First-principles data

In2Ga4AlSb7 (space group Imm2), neutral indium-on-antimony antisite defect (next to 1 Al and 3 Ga), 28 atoms per supercell, pure elements as reference | r2SCAN+D4 (remark: doubtful: it includes the strain energy of another functional's geometry) | formation energy 1.65 eV
YCu3Ga2 (space group P6_3/mmc), (10-10) surface plane, 3.5-Å-thick slab | LDA (remark: doubtful: it includes the strain energy of another functional's geometry) | surface energy 1.87 J/m²
Hf4SnSe8Te2 (space group P3m1), substitutional antimony on the tellurium site (site 1 of 2), 1 of 6 replaced | rVV10 | substitution energy 1.35 eV
ordered Cd0.6Zn0.4S (space group Imm2), (100) surface plane, 5.9-Å-thick slab | r2SCAN+D3(BJ) | ionization potential 6.11 eV
BaSeS (space group Cmcm), two-dimensional structure, 1-layer | HSE06+D3 | ionization potential 5.35 eV
ordered Ge0.8Si0.2 (space group C2/m), (100) surface plane, H-capped slab of thickness 5.7 Å | PET-OMat-S (machine-learned potential) | surface energy relative to the bulk and H2 molecules 0.341 J/m²
ZrS3 (zirconium trisulfide) (space group P2_1/m), two-dimensional structure, 1-layer | r2SCAN+D3(BJ)-ATM | calculated smallest direct gap 1.543 eV [experimental value: bulk ZrS3 (ZrSe3 type, P21/m): smallest direct gap 2.57 eV (single crystal, E perpendicular to b, optical absorption)]
NaGaO2 (sodium gallate) (space group I-42d), (110) surface plane, 7.3-Å-thick slab | SCAN | electron affinity 3.08 eV
Mg6SnO8 (space group Fm-3m), Ag substituting for Mg, 1 in 24 | optB86b-vdW+U | net spin moment of the cell 0.998 μB | largest spin moment on one atom 0.428 μB
angelellite (Fe4As2O11), neutral oxygen vacancy (site 2 of 6), 34 atoms per supercell, pure elements as reference | BEEF-vdW (remark: not the ground state; doubtful: it includes the strain energy of another functional's geometry) | formation energy 1.70 eV
VPd2 (space group C2/m) | HISS | calculated band gap 0.00 eV
W2MoGe2Si4 (space group I4mm), neutral Mo vacancy, 36-atom cell | r2SCAN+SOC | density of states within about 0.4 eV of the Fermi level 0.180 states/eV per atom
Co3PdN (space group Pm-3m), neutral N vacancy, 40-atom cell, from the pure elements | MACE-MPA-0 (machine-learned potential) | formation energy 0.69 eV
LaPdNi3B (space group P6/mmm), substitutional manganese on the nickel site, 1 of 18 replaced | WC | density of states within about 0.4 eV of the Fermi level 0.505 states/eV per atom | spin polarisation near the Fermi level -9.63 % | net spin moment of the cell 2.778 μB | largest spin moment on one atom 3.026 μB
SrCo3Rh2P2 (space group Cm) | HSE06 | calculated band gap 0.00 eV
Tl3TaS3Se (space group R3m), neutral S vacancy, 32-atom cell, from the pure elements | PBEsol | formation energy 3.99 eV
Cd5ZnS6 (space group Pm), neutral cadmium vacancy (site 5 of 5), calculated in a cell of 24 atoms | r²SCAN (remark: doubtful: the moment doesn't fit the electron count, so bands are partly filled on this k-mesh) | net spin moment of the cell 1.859 μB | largest spin moment on one atom 0.349 μB
InGa4Al2As7 (space group R3m), neutral gallium vacancy (site 3 of 4), calculated in a cell of 42 atoms | PBEsol (remark: doubtful) | net spin moment of the cell 0.162 μB | largest spin moment on one atom 0.017 μB
Rb5NaO2Te (space group P4/mmm), neutral Na vacancy, 36-atom cell, from the pure elements | r²SCAN | formation energy 2.34 eV
K2CuPbN6O12 (space group Fmmm), neutral nitrogen vacancy, 44 atoms per supercell, pure elements as reference | HSE06 (remark: doubtful: it includes the strain energy of another functional's geometry) | formation energy 1.06 eV
ScZn2SbO6 (space group R3), neutral scandium vacancy, calculated in a cell of 40 atoms | PBEsol | net spin moment of the cell 3 μB | largest spin moment on one atom 0.252 μB
SrPS4 (space group P-1), (010) surface, 12.7 Å film | HSE06 | ionization potential 7.12 eV
TaNbGe (space group Pnma) | HSE06 | density of states within about 0.4 eV of the Fermi level 0.302 states/eV per atom
rutile germanium oxide, substitutional tellurium on the germanium site, 1 of 8 replaced | LDA+U | calculated widest gap near the Fermi level 0.692 eV | calculated gap between filled and empty levels 0.692 eV [experimental value: undoped GeO2 (rutile, P42/mnm): band gap 4.6 eV (single crystal, spectroscopic ellipsometry)]
SrGa2B2O7 (space group Cmcm), substitutional nitrogen on the oxygen site (site 4 of 4), 3.57% N doping | r2SCAN+D3(BJ)-ATM | net spin moment of the cell 1 μB | largest spin moment on one atom 0.487 μB
NaCl-type tin monotelluride, substitutional hafnium on the tin site, 1 of 16 replaced | HSE06 (remark: doubtful: it includes the strain energy of another functional's geometry) | substitution energy 0.42 eV
Ti3V2N4 (space group C2/m), (001) surface plane, 18.6-Å-thick slab | r²SCAN | mean distance to the nearest neighbour 2.001 Å | distance between the film's outermost nuclei 16.91 Å | shortest distance between two atoms 1.886 Å
SrRu2GeAs (space group I4mm), (100) surface plane, 4.2-Å-thick slab | PBEsol | surface energy 1.65 J/m²
WIrRh, (010) surface slab, thickness ≈ 9 Å, indices referred to the ordered cell, Co substituted for the outermost Ir | HSE06 | calculated band gap 0.00 eV
Ti7FeIn4N4 (space group P-3m1), dopant pair: middle | PBEsol (remark: doubtful: the cell, or its vacuum, may be too small for this result) | interaction energy of the pair (negative for attraction) -0.391 eV
LaRhAsF (space group P4/nmm) | AM05 (remark: doubtful: the average over energy may be far from the value at the Fermi level itself, and can even change the other way) | density of states within about 0.2 eV of the Fermi level 0.490 states/eV per atom
Ru2Si (space group C2/m), (001) surface plane, 21.7-Å-thick slab | PBEsol | work function 4.75 eV